compound & symmetry & case & lab value & method & remark & highest phonon wavenumber at q = 0 (without LO–TO splitting) [cm-1] \\
\hline
Sn$_4$CuPd$_2$ & R$\bar{3}$m & at a pressure of 2 GPa & - & PET-OMAD-S (machine-learned potential) & without LO-TO splitting & 235 \\
Cu$_2$ZrSc$_3$ & P4/mmm & (001) plane strained biaxially by -2.4% & - & r2SCAN & without LO-TO splitting & 213 \\
In5N4As & I-4m2 & - & - & PBEsol & without LO-TO splitting & 516 \\
PbRhTiLi & F$\bar{4}$3m & - & - & PET-OMAD-S (machine-learned potential) & without LO-TO splitting & 377 \\
A15 V3Ir & Pm-3n & -3% uniaxial strain along [001] & - & PBEsol & without LO-TO splitting & 355 \\
InKRbF$_5$ & Pmmm & - & - & r2SCAN+D3(BJ)-ATM & without LO-TO splitting & 567 \\
TlSiS$_3$ & P$\bar{3}$1m & (0001) plane strained biaxially by +0.5% & - & r2SCAN+D3(BJ) & without LO-TO splitting & 533 \\
Sn$_2$Ti$_2$Te$_3$SSe$_4$ & P1 & - & - & HSE06 & without LO-TO splitting & 411 \\
Pt$_2$VNb & P4/mmm & - & - & PBEsol & without LO-TO splitting & 253 \\
HfS3 & P21/m & +3% uniaxial strain along [100] & unstrained HfS3 (P21/m): highest zone-centre phonon 524 cm⁻¹ (298 K, Ag mode, Raman) & optB88-vdW & without LO-TO splitting & 497 \\
Pd$_3$Mo & Pmmn & - & - & HSE06 & without LO-TO splitting & 236 \\
Ir$_4$As$_4$Se$_3$S & R3 & - & - & r2SCAN & without LO-TO splitting & 352 \\
MnNb$_4$ & I4/m & - & - & PET-MAD-S 1.6 (machine-learned potential) & without LO-TO splitting & 245 \\
InTi$_2$HfC & P4/mmm & - & - & optB88-vdW & without LO-TO splitting & 601 \\
Pb$_3$MgS$_4$ & C2/m & - & - & HSE06 & without LO-TO splitting & 262 \\
α-PbO2-type GeO$_2$ & - & shear strain of +1.8% between the [001] and [010] directions & unstrained GeO2 (rutile-type, P42/mnm): highest zone-centre phonon 873 cm⁻¹ (300 K, micro-Raman spectroscopy) & HSE06 & without LO-TO splitting & 835 \\